Calculated properties

Compound & Symmetry & System & experiment & Functional & Result \\
\hline
SrSc$_{4}$Ga$_{5}$ & P4/mmm & - & - & PET-OMAD-S (machine-learned potential) & cell volume per atom 19.7 A^3/atom \\
HfCrRuAl & F-43m & moments aligned in the same direction & - & DFT-r2SCAN & cell volume per atom 15.5 A^3/atom \\
Ti$_{5}$CrMn$_{6}$ & Immm & - & - & r2SCAN+rVV10 & theoretical bandgap energy 0.00 eV \\
Y$_{4}$NO$_{3}$ & Pm-3m & - & - & DFT-r2SCAN & electronic DOS in a window of about ±0.2 eV centered on the Fermi energy 0.298 states/eV per atom; arithmetic mean of the Voigt and Reuss shear moduli 105.6 GPa; polycrystalline Young's modulus (Hill) 261.3 GPa; C$_{11}$ 353.6 GPa; C$_{12}$ 71.87 GPa; C$_{44}$ 86.98 GPa \\
Al$_{3}$BNP$_{3}$ & Cm & -1% (010) biaxial strain & - & DFT-r2SCAN & median photon energy of the optical transitions 5.416 eV; strain energy E$_{s}$ 2.666 meV atom⁻¹; ⟨σ$_{∥}$⟩ (tension positive) -2.693 GPa \\
Hf6Al2O & P-3m1 & - & - & HSE12s & theoretical bandgap energy 0.00 eV \\
HfSnPt$_{2}$S$_{8}$ & C2/m & C2/m ordering, 33% unlike pairs & - & PET-OMAD-S+D3(BJ) (machine-learned potential) & cell volume per atom 19.9 A^3/atom \\
ScAuSe$_{2}$ & R-3m & - & - & DFT-PBEsol & formation energy per atom -0.82 eV per atom \\
Hf4NiGaN2 & P-6m2 & on the lattice of Hf4ZnGaN2 & - & DFT-PBEsol & theoretical bandgap energy 0.00 eV \\
ZnSe & P4$_{2}$/mnm & - & ZnSe (F-43m): volume = 22.76 Å³/atom (diffraction) & DFT-HSE06 & cell volume per atom 24.4 A^3/atom \\
Rh$_{2}$AgGe & P4/mmm & P4/mmm ordering, 33% unlike pairs & - & DFT-PBEsol & cell volume per atom 14.4 A^3/atom \\
Sr$_{2}$ZnPAs & Cmc2$_{1}$ & 4 GPa & - & DFT-HSE06 & strong optical absorption onset E$_{onset}$ at 10 μm⁻¹ 2.541 eV; reflectivity R(λ = 589 nm) 30.11 %; optical constant n at 589 nm 3.419; k (589 nm) 0.205; optical constant n at 193 nm 1.563; k (193 nm) 2.060 \\
Ti$_{5}$Ge$_{3}$O & P6$_{3}$/mcm & - & - & N12 & electronic DOS in a window of about ±0.4 eV centered on the Fermi energy 0.588 states/eV per atom \\
Y$_{4}$Sc$_{3}$ & I4/mmm & - & - & DFT-PBEsol & lattice parameter a 3.419 angstrom; c-axis lattice parameter 33.11 angstrom; ρ 4.209 g cm⁻³; mean NN distance 3.312 angstrom \\
AuAsO$_{4}$ & C2/c & - & - & DFT-HSE06 & lattice parameter a 7.994 angstrom; unit cell dimension b 6.175 angstrom; c-axis lattice parameter 7.822 angstrom; ρ 5.820 g cm⁻³; mean NN distance 1.746 angstrom; lattice angle β of the conventional cell 96.95 degrees \\
Pb$_{2}$ZnGe$_{2}$O$_{7}$ & P-42$_{1}$m & 3 GPa & - & DFT-r2SCAN & theoretical direct band gap 2.670 eV \\